Computed values

| crystal | space group | system | functional | remark | result | experiment |
|---|---|---|---|---|---|---|
| BaO$_{3}$Sr$_{2}$ | P$\bar{3}$m1, #164 | - | PBEsol+D3(BJ) | - | conduction-band effective mass 0.53 m₀ | - |
| Al$_{3}$AsP$_{2}$ | C222, #21 | - | HISS | - | calculated band gap E$_{g}$ 2.4 eV | - |
| kesterite CZTS | - | ε$_{biax}$ = +3.6% in the (001) plane, all other strains zero | PET-OMAD-S (machine-learned potential) | without LO-TO splitting | maximum zone-center phonon frequency (no LO-TO splitting) 300 cm⁻¹ | unstrained Cu2ZnSnS4 (I-4): highest zone-centre phonon 352 cm⁻¹ (single crystal, polarised Raman scattering) |
| BaNiPt$_{2}$ | R$\bar{3}$m, #166 | - | GGA-PBEsol | - | mean ρ$_{0}$ × λ over crystal directions 12.05 10⁻¹⁶ Ω m²; ρλ figure of merit for basal-plane transport 8.274 10⁻¹⁶ Ω m²; ρ$_{0λ}$ along c 139.0 10⁻¹⁶ Ω m²; Poisson's ratio (Voigt–Reuss–Hill average) 0.314 | - |
| CdHg$_{2}$S$_{6}$Zn$_{3}$ | Pmm2, #25 | - | GGA-PBEsol | - | conduction-band effective mass 0.10 m₀ | - |
| Au$_{2}$Cu$_{2}$SrY | P$\bar{3}$m1, #164 | - | WC | - | mean density of states in a window of roughly ±0.2 eV centred on E$_{F}$ 0.592 states/eV per atom | - |
| calcium metavanadate | C2/m, #12 | under uniaxial strain of -1% in the [001] direction | r2SCAN meta-GGA | - | lowest optical phonon frequency at Γ (imaginary shown as negative) 114.8 cm⁻¹; average high-frequency dielectric constant 3.746; n$_{∞}$ (orientational average) 1.935 | - |
| Si$_{3}$Ti$_{2}$ | P6$_{3}$/mmc, #194 | - | r2SCAN meta-GGA | - | phonon-induced electrical resistivity parallel to the basal plane at 300 K 71.19 uOhm cm; c-axis ρ$_{e}$-ph at 300 K 43.27 uOhm cm; electron-phonon coupling constant λ 0.397; electronic mean free path at T = 300 K 7.156 nm | - |